First-principles data

DFT-LDA predicts that chalcopyrite AgGaSe2 (P = 1 GPa) has a theoretical band gap of 0.20 eV. Measurements on AgGaSe2 (I-42d) at ambient pressure find a band gap of 1.8 eV.

HSE06 hybrid DFT predicts that CaYB2Se6 [No. 148] has a theoretical band gap of 0.00 eV.

WC predicts that orthorhombic tridymite (SiO2) [No. 20] (-2% [100] uniaxial strain) has a theoretical band gap of 6.00 eV. As measured, unstrained SiO2 (amorphous, fused silica) has a band gap of 8.9 eV.

HSE06 hybrid DFT predicts that In3BN2P2 [No. 156] (P = 6 GPa) has a theoretical band gap of 0.00 eV.

r2SCAN+rVV10 gives ordered Mg0.5Zn0.5O [No. 8] a theoretical band gap of 2.25 eV. In the lab, Mg0.5Zn0.5O (alloy) shows a band gap of 4.5 eV (film, metastable solid solution).

DFT (PBEsol) predicts that LiTi2C [No. 166] has a theoretical band gap of 0.00 eV.

HSE06+D3(BJ) predicts that C18H10Cl2O2S2 [P-1] (-1.2% uniaxial strain along [100]) has a theoretical band gap of 2.02 eV. In the lab, unstrained C18H10Cl2O2S2 (P-1) shows an optical gap of 2.08 eV (295 K, optical spectroscopy).

evGW@r2SCAN gives In2SSe2 [No. 160] (using the Sb2SSe2 cell parameters) a theoretical band gap of 1.11 eV.

DFT (PBEsol) predicts that SrPtMnGe2 [I-4m2] has a theoretical band gap of 0.00 eV.

r2SCAN+rVV10 gives Ru4Ag2CuNi5 [No. 8] (Cm ordering, 22% unlike pairs) a theoretical band gap of 0.00 eV.

rev-vdW-DF2 gives TiTe3 [No. 11] a theoretical band gap of 0.00 eV.

rSCAN gives Si2CGe [No. 35] (+3% [001] uniaxial strain) a theoretical band gap of 0.00 eV.

DFT (PBEsol) gives CsSiS3 [No. 2] a theoretical band gap of 2.22 eV.

mBJ predicts that C10H14FeN4O12 [No. 2] (P = 4 GPa) has a theoretical band gap of 1.16 eV.

WC predicts that NbW [No. 65] has a theoretical band gap of 0.00 eV.

DFT (PBEsol) predicts that Cd7BeS6Se2 [No. 156] (under biaxial strain of +2% in the (11-20) plane) has a theoretical band gap of 0.44 eV.

DFT (PBEsol) gives TiTaRu2Ga4 [No. 99] (using the TiTaRu2Al4 cell parameters) a theoretical band gap of 0.00 eV.

optB86b-vdW predicts that TaCoCu4 [No. 216] has a theoretical band gap of 0.00 eV.

GW (G₀W₀@r2SCAN) predicts that ZrS2O6 [No. 164] has a theoretical band gap of 5.99 eV.

AM05 predicts that BaHfP2O8 [P-3m1] has a theoretical band gap of 4.36 eV.

HSE06 hybrid DFT gives CrMnAl2 [P4/mmm] a theoretical band gap of 0.00 eV.

HSE06 hybrid DFT predicts that Rh2MnIn [No. 123] (parallel spin configuration) has a theoretical band gap of 0.00 eV.

DFT (PBEsol) predicts that α-Li3N (under biaxial strain of -2.4% in the (0001) plane) has a theoretical band gap of 1.05 eV. As measured, unstrained Li3N (P6/mmm) has a band gap of 2.2 eV (300 K).

r2SCAN meta-GGA predicts that PtTe2 [No. 205] has a theoretical band gap of 0.00 eV. As measured, PtTe2 (1T monolayer, P-3m1) has a band gap of 0.51 eV (monolayer, film, scanning tunneling spectroscopy).